## TaW2N3 [R32]
GGA-PBEsol results
calculated energy gap: 0.0 eV

## CoNiGeSi [Pmm2], (1 1 0)-oriented surface, 4.4 Å film
GGA-PBE results
calculated energy gap: 0.0 eV

## NiAl [R-3m]
WC results
calculated energy gap: 0.0 eV
experimental value: NiAl (CsCl structure, Pm-3m): band gap 0 eV (metallic, no gap)

## 2H-SnS2 [P-3m1], 2D sheet, 1 layer
HSE06 results
calculated energy gap: 2.4 eV
experimental value: SnS2 (P-3m1): band gap 2.27 eV (monolayer)

## AgCuS [Cmcm], (010) surface, 10.1 Å film
LDA results
calculated energy gap: 0.2 eV
experimental value: bulk AgCuS (room-temperature orthorhombic (beta), Cmc21): band gap 0.9 eV (optical diffuse reflectance)

## ZrO2 [C2/m], (1 0 0)-oriented surface, 6.3 Å film
LDA results
calculated energy gap: 4.2 eV
experimental value: bulk ZrO2 (phase not stated): band gap 5.6 eV (nominal reported gap)

## Mn3Au3Sn2 [Amm2]
GGA-PBE results
calculated energy gap: 0.0 eV

## Hf9Ta3In10 [C2/m]
GGA-PBE results
calculated energy gap: 0.0 eV

## HgTe, film with its surfaces parallel to the (110) planes, about 7 Å thick, with S for the outermost Te
GGA-PBEsol results
calculated energy gap: 0.3 eV

## B1 PbS, (1 1 0)-oriented surface, 12.5 Å film
LDA results
calculated energy gap: 0.8 eV
experimental value: bulk PbS (Fm-3m): band gap 0.41 eV (powder, diffuse reflectance)

## MgCdSe2 [I-42d], (1 1 0)-oriented surface, 17.0 Å film
PBE0@PBE results
calculated energy gap: 3.4 eV

## CdAl [R-3m], (10-10)-oriented surface, 4.3 Å film
GGA-PBEsol results
calculated energy gap: 0.0 eV

## HgZn3Te2Se2 [Cm]
GGA-PBEsol results
calculated energy gap: 0.2 eV

## HfMnGe [P-62m], (10-10)-oriented surface, 11.3 Å film
r²SCAN results
calculated energy gap: 0.0 eV

## CoSi2, (110) film, about 8 Å thick, with Cu for the outermost Si
GGA-PBE results
calculated energy gap: 0.0 eV

## PbSb2O6 [P-31m]
r²SCAN results
calculated energy gap: 2.5 eV
experimental value: band gap 3.54 eV (powder, UV-vis diffuse reflectance)

## GeSb2SeTe3 [R3m], 2D sheet, 1 layer
r²SCAN+rVV10 results
calculated energy gap: 0.4 eV

## ZrVS2Se2 [Pm]
PBE+D3(BJ) results
calculated energy gap: 0.0 eV

## K6Cl5Br [P2/m], (1 1 0)-oriented surface, 11.8 Å film
HSE06 results
calculated energy gap: 4.5 eV

## Fe2Co3 [I4/mmm], (0 0 1)-oriented surface, 7.1 Å film
PW91 results
calculated energy gap: 0.0 eV

## HfSiO4 [Cmmm], (010) surface, 6.5 Å film
GGA-PBE results
calculated energy gap: 2.1 eV
experimental value: bulk HfSiO4 (amorphous): band gap 6.0 eV

## wurtzite InN, (10-10)-oriented surface, 15.5 Å film
HSE06 results
calculated energy gap: 0.8 eV
experimental value: bulk InN (P63mc): band gap 0.7 eV (300 K, direct)

## CsPbBr3 [I4/mcm], (1 0 0)-oriented surface, 7.9 Å film
GGA-PBE results
calculated energy gap: 2.6 eV

## Fe2NiGaN [P4/mmm]
LDA results
calculated energy gap: 0.0 eV